First-principles data

| Formula | Space group | Case | observed | Method | Remark | Result |
|---|---|---|---|---|---|---|
| Mo2AuC | R-3m | - | - | r²SCAN | - | volume 14.0 Å³/atom |
| N | No. 194 | - | - | PBEsol+D3(BJ) | - | lowest optical-branch frequency at the BZ center (negative for an imaginary mode) -46.60 cm⁻¹ |
| CuIn3Sb2Te2 | No. 115 | [100] axis strained uniaxially by -3% | - | GGA-PBEsol | without LO-TO splitting | top zone-centre optical mode 185 cm⁻¹ |
| Ti4NiPd | No. 123 | - | - | GGA-PBEsol | - | computed bandgap 0.00 eV |
| MnRh2Al3 | No. 123 | (001) plane strained biaxially by +1.5%, remaining dimensions unchanged | - | GGA-PBEsol | - | mean density of states in a window of roughly ±0.2 eV centred on E_F 0.495 states/eV per atom; near-E_F spin polarization -61.82 %; maximum site-projected spin moment 1.791 μB; elastic strain energy 8.022 meV atom⁻¹; half-trace of the in-plane stress tensor (compression negative) 6.319 GPa |
| Cs6Au4BrCl | I4/mmm | - | - | GGA-PBEsol | - | lowest optical-branch frequency at the BZ center (negative for an imaginary mode) 18.11 cm⁻¹; average ε_∞ 4.737; isotropically averaged refractive index n(λ → ∞) 2.176; Δn (n_e − n_o) -0.104 |
| Sc2BAlN4 | No. 156 | - | - | HSE | - | lowest optical-branch frequency at the BZ center (negative for an imaginary mode) -203.3 cm⁻¹ |
| Na2CaGeCl6 | No. 146 | - | - | GGA-PBEsol | - | m_h* (harmonic average over directions) 2.688 m₀; Hill-averaged shear modulus G_H 10.76 GPa; polycrystalline Young's modulus (Hill) 28.71 GPa; elastic stiffness constant C11 42.01 GPa; elastic stiffness constant C12 22.56 GPa |
| Mn2AlB2 MAB phase | - | +1% (001) biaxial strain | unstrained Mn2AlB2 (Cmmm): ordered moment 0.71 μB (for Mn, 1.6 K, neutron powder diffraction) | LDA | - | mean density of states in a window of roughly ±0.2 eV centred on E_F 0.641 states/eV per atom; near-E_F spin polarization 16.54 %; maximum site-projected spin moment 0.362 μB |
| RbHS | P21/m | - | - | r²SCAN | - | computed bandgap 3.67 eV |
| WRuIr2 | Amm2 | - | - | rev-vdW-DF2 | - | mean density of states in a window of roughly ±0.2 eV centred on E_F 0.435 states/eV per atom |
| LaYRu4 | F-43m | - | - | SevenNet-0 (machine-learned potential) | - | heat of formation -0.22 eV atom⁻¹ |
| Co3PtGeSi3 | No. 146 | in the Co3NiGeSi3 lattice | - | GGA-PBEsol | - | mean density of states in a window of roughly ±0.2 eV centred on E_F 0.423 states/eV per atom |
| Ti3TaC2As2 | No. 156 | - | - | PET-OMat-S (machine-learned potential) | - | lowest optical-branch frequency at the BZ center (negative for an imaginary mode) 107.5 cm⁻¹ |
| Y2BiSbTe6 | No. 6 | - | - | GGA-PBEsol | - | Hill-averaged shear modulus G_H 17.90 GPa; polycrystalline Young's modulus (Hill) 47.40 GPa; Poisson's ratio (Hill) 0.324; polycrystalline longitudinal sound velocity 3.195 km s⁻¹; transverse elastic wave velocity in the polycrystal 1.631 km s⁻¹ |
| Li2ZnSiS4 | No. 31 | - | - | GGA-PBEsol | - | lowest optical-branch frequency at the BZ center (negative for an imaginary mode) 72.10 cm⁻¹; average ε_∞ 4.780; isotropically averaged refractive index n(λ → ∞) 2.186 |